Computed values

Task: estimate the mBEEF result for LaYSe3 [Pnma].
Answer: atomic volume 29.0 Å³ per atom

Q: What does PBEsol give for Hf2SnTiO8 (hafnium tin titanium oxide) [Cmm2] (remark: doubtful: two programs disagree under PBEsol)?
A: The εs is 42.0.

Q: What does HSE06 give for In4Sn4Bi3Sb (indium tin bismuth antimonide) [P-43m] (remark: doubtful)?
A: The DOS near EF (about ±0.4 eV) is 0.390 states/eV per atom.

Q: What does PET-MAD-S 1.6 (machine-learned potential) give for ordered Mg0.5Zn0.5IrGa [P-3m1]?
A: The bulk modulus B is 145 GPa.

Q: What does r2SCAN give for ScCuMnGe2 (scandium copper manganese germanide) [I-4m2]?
A: The single-crystal elastic constant C13 is 74.81 GPa, the single-crystal elastic constant C33 is 181.9 GPa, the single-crystal elastic constant C44 is 41.62 GPa, the largest on-site spin moment is 3.521 μB, the polycrystalline Poisson's ratio ν (Hill average) is 0.309 and the longitudinal sound velocity vl (polycrystalline) is 5.037 km/s.

Q: What does HSE06 give for CSc2Se [P6_3/mmc]?
A: The ΔHf is -1.39 eV atom⁻¹.

Q: What does PBEsol give for InO2SY [P4mm]?
A: The ΔHf is -2.26 eV atom⁻¹.

Experiment gives NbSi2 (P6222) a formation enthalpy of -32.1 kcal/mol (298 K).
Task: estimate the MS0 result for NbSi2 (niobium disilicide) [Cmcm].
Answer: ΔHf -0.21 eV atom⁻¹

Q: What does HSE06 give for Rh2CuAl [P4/mmm]?
A: The single-crystal elastic constant C13 is 171.4 GPa, the single-crystal elastic constant C33 is 284.3 GPa, the single-crystal elastic constant C44 is 126.3 GPa, the polycrystalline Poisson's ratio ν (Hill average) is 0.317, the longitudinal sound velocity vl (polycrystalline) is 5.837 km/s and the transverse acoustic velocity vT in polycrystalline form is 3.019 km/s.

Q: What does HSE06 give for Co2GeIrSi2 [P4mm]?
A: The ΔHf is -0.10 eV atom⁻¹.

Q: What does HSE06 give for Zn2P [Fm-3m]?
A: The lowest zone-centre optic mode frequency (negative when imaginary) is 111.2 1/cm.

Task: estimate the N12-SX result for Al3AsP2 [P3m1].
Answer: calculated Eg^dir 3.420 eV

Task: estimate the r2SCAN result for fluorite-type PtSn2 ((111) in-plane biaxial strain of -1%) (remark: without LO-TO splitting).
Answer: top zone-centre optical mode 146 1/cm

Q: What does PBEsol give for Rb3RhH6 (rubidium rhodium hydride) [Fm-3m] (uniaxial strain ε = -1.6% along [110]) (remark: without LO-TO splitting)?
A: The top zone-centre optical mode is 1945 1/cm.

Task: estimate the MACE-MPA-0 (machine-learned potential) result for ZrTaNb2 [Fm-3m].
Answer: longitudinal sound velocity vl (polycrystalline) 3.615 km/s, transverse acoustic velocity vT in polycrystalline form 0.728 km/s and θD from elastic constants 92.23 K

Task: estimate the PBEsol result for Th2NPO [P3m1].
Answer: calculated Eg^dir 1.378 eV

Q: What does PBEsol give for intermetallic CoPt2Cu [Pmmm]?
A: The atomic volume is 13.1 Å³ per atom.

Task: estimate the r2SCAN result for K4Se3S [P3m1].
Answer: mass per unit volume 2.670 g cm⁻³, average nearest-neighbor distance 2.835 Å, unit-cell edge length a 5.211 Å, lattice constant c 11.25 Å, average distance from S to the nearest atom 2.291 Å and average distance from Se to the nearest atom 2.383 Å

When ZrO2 (tetragonal, P42/nmc) at ambient pressure is measured, the highest zone-centre phonon is 648 cm⁻¹ (powder, Raman spectroscopy).
Q: What does PBEsol give for tetragonal zirconium dioxide (P = 10 GPa) (remark: without LO-TO splitting)?
A: The top zone-centre optical mode is 686 1/cm.

Task: estimate the r2SCAN result for Sc3CoAl3Ge2 (scandium cobalt aluminum germanide) [P-62m].
Answer: DOS near EF (about ±0.2 eV) 0.296 states/eV per atom

Task: estimate the PBEsol result for AsCuIn2Se2 [I-4m2].
Answer: ΔHf -0.32 eV atom⁻¹

Q: What does r2SCAN give for Ra2PdO3 (radium palladium oxide) [Immm]?
A: The atomic volume is 18.9 Å³ per atom.

Q: What does BEEF-vdW give for Cd6S5Se [C2/m]?
A: The atomic volume is 21.8 Å³ per atom.

Task: estimate the r2SCAN result for Ba3Au2Zn2As4 [P-3m1] (remark: doubtful: differences from other cells or methods may come from unequal k-meshes, smearings or other settings).
Answer: lowest zone-centre optic mode frequency (negative when imaginary) 34.43 1/cm

Measurements on Fe0.25Co0.25Ni0.25Pt0.25 (alloy, Fm-3m) find a saturation moment per atom of 1.456 μB (50 K, isothermal magnetization curve).
Task: estimate the HSE12s result for intermetallic FeCoNiPt [Pmmm].
Answer: magnetic moment per atom 1.74 Bohr magnetons per atom

Task: estimate the HSE06 result for Ba2SSe [P4/mmm].
Answer: calculated Eg^dir 2.982 eV

Q: What does r2SCAN give for ordered Ga1.5Al0.5NP [Cm] (uniaxial strain ε = +0.75% along [010])?
A: The lowest zone-centre optic mode frequency (negative when imaginary) is 88.52 1/cm.

In experiments on CoFe0.5Al0.5 (Pm-3m), the ordered moment is 2.68 μB (film, 10 nm, for Fe, 300 K, XMCD sum rules).
Task: estimate the HISS result for L21 AlCo2Fe (-3% (001) biaxial strain, out-of-plane dimension fixed).
Answer: DOS near EF (about ±0.2 eV) 0.277 states/eV per atom, degree of spin polarisation around EF -8.63 %, largest on-site spin moment 3.216 μB, energy difference ΔE with respect to the unstrained lattice 32.13 meV atom⁻¹ and mean in-plane stress σ∥ (positive = tensile) -11.05 GPa

Task: estimate the OFR2 result for intermetallic HgAl2 [Fm-3m].
Answer: DOS near EF (about ±0.4 eV) 0.247 states/eV per atom

Task: estimate the RS-DDH result for Au3VTe4 (gold vanadium telluride) [P-43m].
Answer: calculated Eg^dir 1.134 eV

Q: What does r²SCAN+SOC give for intermetallic Ir2AgAuSn8 [I4/mmm]?
A: The DOS near EF (about ±0.4 eV) is 0.392 states/eV per atom.

Q: What does HSE03+SOC give for Bi2La3Sb [P-3m1]?
A: The calculated band gap is 0.00 eV.